Calculated properties

## Y2ZrC3 (C2/m)
PBEsol results
volume: 14.7 Å³/atom

## Hg₂CuBS₄ (I4̄), +0.75% uniaxial deformation along [100]
HSE06 results
volume: 19.3 Å³/atom

## alpha-GaAgO₂, -3% uniaxial deformation along [0001]
PET-MAD-S 1.6 (machine-learned potential) results
volume: 11.8 Å³/atom
experimental value: unstrained GaAgO2 (Pna21): volume 13.59 Å³/atom (293 K, diffraction)

## Ge₂S₃ (R3̄m)
SCAN+rVV10 results
volume: 19.3 Å³/atom

## Rb (I4/mmm)
PBEsol results
volume: 86.0 Å³/atom
experimental value: Rb (Im-3m): volume 88.14 Å³/atom (77 K, diffraction)

## C40 VSi2 (P6222), +2% biaxial strain in the (11-20) plane
SCAN results
volume: 12.9 Å³/atom
experimental value: unstrained VSi2 (P6422): volume 12.82 Å³/atom (diffraction)

## Zn₄Cd₃Se₇ (R3m), (0001) plane strained biaxially by -1%
r2SCAN results
volume: 24.9 Å³/atom

## ordered Cd₀.₂₅Zn₀.₇₅Te₀.₂₅S₀.₂₅Se₀.₅ (Amm2)
r2SCAN results
volume: 24.8 Å³/atom